DFT results

orthorhombic Pd-Cu-Sn compound Pd₂CuSn in No. 59
functional: r²SCAN
cell volume per atom: 15.4 Å³/atom

W2Mo2SeTe7 in P3m1, +2% uniaxial strain along [1-100]
functional: r2SCAN+rVV10
cell volume per atom: 25.4 Å³/atom

tetragonal Zr-Co-Ni compound ZrCoNi₆ in No. 123
functional: HSE
cell volume per atom: 12.1 Å³/atom

cubic Cu-Sn-Pb compound Cu₂Sn₃Pb in No. 224
functional: r²SCAN
cell volume per atom: 22.9 Å³/atom

triclinic C₃S₈ in No. 2, pressurized to 6 GPa
functional: DFT-LDA
cell volume per atom: 15.4 Å³/atom
measured: C3S8 (P-1) at ambient pressure: volume = 20.98 Å³/atom (diffraction)

MgHgZn2TeSe3 in Cm, -1.5% biaxial strain in the (001) plane
functional: PET-OMat-S (machine-learned potential)
cell volume per atom: 27.3 Å³/atom

tetragonal Ru₇GeSi₆ in No. 123
functional: GGA-PBEsol
cell volume per atom: 12.5 Å³/atom

CuAl2O4 in Fd-3m, +0.5% uniaxial strain along [001]
functional: CHGNet 0.3.0 (machine-learned potential)
cell volume per atom: 9.7 Å³/atom
measured: unstrained CuAl2O4 (Fd-3m): volume = 9.40 Å³/atom (diffraction)

tetragonal lanthanum yttrium silver oxide LaY₃Ag₄O₄ in No. 107
functional: MACE-MPA-0 (machine-learned potential)
cell volume per atom: 19.4 Å³/atom

CaTlO6I in P312
functional: GGA-PBEsol
cell volume per atom: 14.1 Å³/atom

rhombohedral molybdenum tin selenide Mo₁₅Sn₂Se₁₉ in No. 167, -1% (0001) biaxial strain
functional: HSE
cell volume per atom: 21.9 Å³/atom

monoclinic AlSF in No. 11
functional: r2SCAN+D3(BJ)
cell volume per atom: 18.7 Å³/atom

rhombohedral titanium indium bromide TiInBr₆ in No. 148
functional: SevenNet-l3i5 (machine-learned potential)
cell volume per atom: 30.1 Å³/atom

monoclinic In₃Bi₃Te₅Se in No. 8
functional: GGA-PBEsol
cell volume per atom: 32.3 Å³/atom

Zr3CoPd2Ge3 in Amm2
functional: GGA-PBEsol
cell volume per atom: 16.2 Å³/atom

monoclinic aluminum gallium telluride AlGaTe₂ in No. 8, +3% (001) biaxial strain
functional: r2SCAN+D3(BJ)
cell volume per atom: 32.2 Å³/atom

monoclinic Cu-Ag compound CuAg in No. 11
functional: EAM (force field)
remark: doubtful
cell volume per atom: 14.9 Å³/atom

tetragonal Ba₂Na₃Se₂Te₂ in No. 139
functional: r²SCAN
cell volume per atom: 32.8 Å³/atom

CaLa2PbO6 in R-3
functional: GGA-PBEsol
cell volume per atom: 15.4 Å³/atom

HgZn4Te5 in R3m
functional: Stillinger-Weber (force field)
cell volume per atom: 29.4 Å³/atom

HfZrTaO6 in Cmcm
functional: GGA-PBEsol
cell volume per atom: 10.5 Å³/atom

orthorhombic strontium molybdenum oxide SrMoO₃ in No. 74, +0.75% strain applied along the [001] axis
functional: GGA-PBEsol
cell volume per atom: 12.4 Å³/atom

tetragonal Nb-W-Mo compound NbW₄Mo₅ in No. 123, -1% strain applied along the [001] axis
functional: PET-MAD-S 1.6 (machine-learned potential)
cell volume per atom: 16.0 Å³/atom

3R-AgGaO₂
functional: MS-PBEl
cell volume per atom: 12.3 Å³/atom
measured: AgGaO2 (Pna21): volume = 13.59 Å³/atom (293 K, diffraction)

trigonal GeP₂O₆F₂ in No. 147
functional: rev-vdW-DF2
cell volume per atom: 12.2 Å³/atom

hexagonal Zr₄AuAsO₂ in No. 187
functional: GGA-PBEsol
cell volume per atom: 15.8 Å³/atom

orthorhombic Ir-Ni-Cu-Ag compound Ir₂Ni₁₂CuAg in No. 65
functional: GGA-PBEsol
cell volume per atom: 11.4 Å³/atom

BaMgIn3 in I-4m2
functional: SevenNet-0 (machine-learned potential)
cell volume per atom: 30.6 Å³/atom

trigonal Si₄GeSn₃ in No. 156, +0.8% (0001) biaxial strain
functional: GFN1-xTB (tight binding)
cell volume per atom: 26.4 Å³/atom

rhombohedral GaBP₂ in No. 160
functional: r²SCAN
cell volume per atom: 15.8 Å³/atom

La8AsP3Sb4 in I4/mmm
functional: MACE-MPA-0 (machine-learned potential)
cell volume per atom: 31.8 Å³/atom

cubic indium sulfide In₃S₄ in No. 227
functional: GGA-PBEsol
cell volume per atom: 23.7 Å³/atom
measured: volume = 22.02 Å³/atom (diffraction)